DFT results

[r2SCAN+U] monoclinic MnKCs₂O₄ in P2₁/m: density ρ = 4.12 g/cc
[r²SCAN] YTc2 in P63/mmc: atomic volume = 18.3 Å³ per atom [expt.: volume 18.43 Å³/atom (diffraction)]
[PBE] tetragonal RhNiCsTe₂ in I4̄m2: density ρ = 6.47 g/cc, E_hull (compound itself excluded from the hull) = 111 meV per atom, cohesive energy = 3.60 eV per atom, total density of states (TDOS) at EF = 1.11 per eV per atom
[r²SCAN] K3CoMnS3 in Pm: computed bandgap energy = 0.00 eV
[PBE] cubic VPbCs₂Cl₆ in Fm3̄m: atomic volume = 31.2 Å³ per atom
[r²SCAN] tetragonal NiMnThGe₂ in I4̄m2: formation energy from the elements = -0.63 eV per atom
[mBJ] TlBa2TaO6 in Fm-3m: computed TB-mBJ direct–fundamental bandgap difference ΔEg = 0.13 eV
[r²SCAN] LiLuTi2O6 in R3: atomic volume = 11.1 Å³ per atom
[r2SCAN+U+rVV10] monoclinic TiCl in C2/m: density ρ = 3.46 g/cc, E_hull (compound itself excluded from the hull) = 254 meV per atom, total density of states (TDOS) at EF = 0.01 per eV per atom
[HSE06] ScAlSe3 in C2/m: computed bandgap energy = 1.94 eV
[a learned potential, which relaxed it where DFT didn't] trigonal Ta₆Ni₂C₃S₆ in P3̄m1: volume of the structure optimised with an ML potential alone = 13.83 Å³ per atom, formation energy after relaxation with a machine-learned potential only = -0.844 eV per atom, ΔE_hull from MLFF-only structural relaxation = 107 meV per atom
[r²SCAN] orthorhombic FeB₂ in Pmmn: density ρ = 5.65 g/cc, cohesive energy = 5.79 eV per atom, total density of states (TDOS) at EF = 0.18 per eV per atom